Computed values

Calculations on Ta3Mo [P2/m] with DFT-PBEsol yield a volume per atom of 17.0 Å^3/atom.
With DFT (r2SCAN), we obtain for NbTiCN [R3m] a density of 6.639 g/cm3, an average nearest-neighbor distance ⟨d<sub>NN</sub>⟩ of 2.160 Å, an a-axis lattice constant of 3.083 Å, a unit cell dimension c of 15.21 Å and a mean distance between the titanium site and the 6 closest atoms of 2.160 Å.
With DFT-PBEsol, we obtain for Pb2Ti3O8 [C2/m] (+1.5% biaxial strain in the (010) plane, other dimensions held) a lowest ω<sub>opt</sub>(Γ) (< 0 if imaginary) of 63.46 cm^-1, a ⟨ε<sub>∞</sub>⟩ of 6.199 and a n<sub>∞</sub> (orientational average) of 2.490.
With PET-MAD-S 1.6 (machine-learned potential), we obtain for ordered CuGaS<sub>0.5</sub>Te<sub>1.5</sub> [C2] ((001) plane strained biaxially by +2%, remaining dimensions unchanged) (remark: without LO-TO splitting) an ω<sub>max</sub>(Γ) of 270 cm^-1.
With DFT-PBEsol, we obtain for MgGa<sub>2</sub>SiP<sub>4</sub> [I-42m] (fixed MgGa<sub>2</sub>SiAs<sub>4</sub> cell) (remark: doubtful) a ⟨ε<sub>∞</sub>⟩ of 10.93 and a n<sub>∞</sub> (orientational average) of 3.306.
With DFT (r2SCAN), we obtain for Zr4Rh4BiSb3 [P-43m] a harmonic average of the effective mass of holes over crystal directions of 0.386 m₀, a maximum zone-centre vibrational frequency of the computational cell of 221.9 cm^-1 and a formation energy referenced to the F-43m phases of ZrRhSb and ZrRhBi of 1.630 meV/atom.
Calculations on RbBiCl3F [Cm] with AM05 yield a volume per atom of 30.9 Å^3/atom.
With DFT-PBEsol, we obtain for ordered K<sub>0.5</sub>Rb<sub>1.5</sub>PtH<sub>2</sub> [P-4m2] (uniaxial strain ∥ [100]: -2.4%, transverse dimensions constant) an ε(0) of 7.0.
Calculations on YNaSTe [R3m] with MACE-MPA-0 (machine-learned potential) yield a formation enthalpy of -1.52 eV/atom.
Calculations on ordered In<sub>0.4</sub>Ga<sub>0.6</sub>N [I-4m2] with DFT-PBEsol yield a lowest ω<sub>opt</sub>(Γ) (< 0 if imaginary) of 85.17 cm^-1.
Calculations on MgZn4SSe4 [I-4m2] (+2% uniaxial strain along [001]) with DFT-PBEsol (remark: without LO-TO splitting) yield an ω<sub>max</sub>(Γ) of 342 cm^-1.
In experiments on Zn2SiO4 (R-3), the volume is 12.46 Å³/atom (diffraction). With AM05, we obtain for Zn2SiO4 [I-42m] a volume per atom of 12.2 Å^3/atom.
With SevenNet-0 (machine-learned potential), we obtain for ordered Ba<sub>0.5</sub>Sr<sub>0.5</sub>TaNSe<sub>2</sub> [I4mm] (remark: without LO-TO splitting) an ω<sub>max</sub>(Γ) of 1057 cm^-1.
Calculations on Ba<sub>2</sub>RuTaO<sub>6</sub> [Fm-3m] with PBEsol+U+SOC yield a net spin moment of 0.10 μ_B/atom.
With MACE-MPA-0 (machine-learned potential), we obtain for Mg2Nb2Ti [I4/mmm] a single-crystal elastic constant C11 of 163.0 GPa, a single-crystal elastic constant C12 of 51.49 GPa, a single-crystal elastic constant C13 of 65.94 GPa, a single-crystal elastic constant C33 of 156.4 GPa and a single-crystal elastic constant C44 of 46.13 GPa.
With PET-OMat-S (machine-learned potential), we obtain for PdNiGe<sub>2</sub> [Pmc2<sub>1</sub>] a formation enthalpy of -0.36 eV/atom.
With hybrid DFT (HSE06), we obtain for In<sub>5</sub>N<sub>4</sub>As [Imm2] a density of states within about 0.2 eV of the Fermi energy of 0.063 states/eV per atom.
With r²SCAN+rVV10, we obtain for YZn<sub>3</sub>Ni<sub>2</sub> [Cmmm] a formation enthalpy of -0.36 eV/atom.
With hybrid DFT (HSE06), we obtain for TaNbMo [Imma] a density of states within about 0.2 eV of the Fermi energy of 0.349 states/eV per atom.
Calculations on CrB-type yttrium monosilicide with DFT-PBEsol yield a lowest ω<sub>opt</sub>(Γ) (< 0 if imaginary) of 151.0 cm^-1.
Experimentally, TiZn2 (P63/mmc) has a volume of 15.19 Å³/atom (diffraction). Calculations on TiZn<sub>2</sub> [P-62m] with SCAN+rVV10 yield a volume per atom of 14.5 Å^3/atom.
With DFT (r2SCAN), we obtain for Al<sub>7</sub>P<sub>4</sub>Sb<sub>3</sub> [R3] a ⟨ε<sub>∞</sub>⟩ of 8.873 and a n<sub>∞</sub> (orientational average) of 2.979.
Calculations on Ti<sub>8</sub>In [I4/mmm] with PET-OMat-S (machine-learned potential) yield a volume per atom of 17.8 Å^3/atom.
In the lab, unstrained AuSn4 (Aea2) shows a volume of 24.84 Å³/atom (diffraction). With HISS+SOC, we obtain for eta-AuSn<sub>4</sub> [Ccce] (+0.8% biaxial strain parallel to (010)) a volume per atom of 25.1 Å^3/atom.
With GFN1-xTB (tight binding), we obtain for ordered Sn<sub>0.3</sub>Si<sub>0.7</sub> [I-4m2] (fixed Ge<sub>3</sub>Si<sub>7</sub> cell) (remark: without LO-TO splitting) an ω<sub>max</sub>(Γ) of 541 cm^-1.
Calculations on In3B3AlAs7 [R3m] with DFT-PBEsol yield a density of 5.288 g/cm3, an average nearest-neighbor distance ⟨d<sub>NN</sub>⟩ of 2.273 Å, an a-axis lattice constant of 3.847 Å, a unit cell dimension c of 68.21 Å and a mean distance between the boron site and the 4 closest atoms of 2.241 Å.
Calculations on Ti<sub>3</sub>In<sub>3</sub>Al<sub>2</sub> [P-62m] with vdW-DF3-opt2 yield a volume per atom of 18.4 Å^3/atom.
Calculations on ordered Sn<sub>0.5</sub>Ge<sub>0.4</sub>Si<sub>0.1</sub> [Imm2] (at 6 GPa) with r²SCAN+SOC yield a density of states within about 0.2 eV of the Fermi energy of 0.039 states/eV per atom.
Calculations on Ti<sub>2</sub>ZnGe<sub>3</sub> [Amm2] with DFT-PBEsol yield a volume per atom of 15.3 Å^3/atom.
Calculations on Li2InGaTe4 [I-42m] with DFT (r2SCAN) (remark: doubtful) yield a CBM effective mass of 0.16 m₀.
Calculations on ordered RbLiCdSe<sub>0.5</sub>S<sub>1.5</sub> [C2] with DFT-PBEsol yield a CBM effective mass of 0.22 m₀.
Calculations on ordered Ca<sub>2</sub>MgSb<sub>1.5</sub>As<sub>0.5</sub> [Cm] (fixed Sr<sub>4</sub>Mg<sub>2</sub>Sb<sub>3</sub>As cell) with DFT (r2SCAN) yield an ε(0) of 19.7.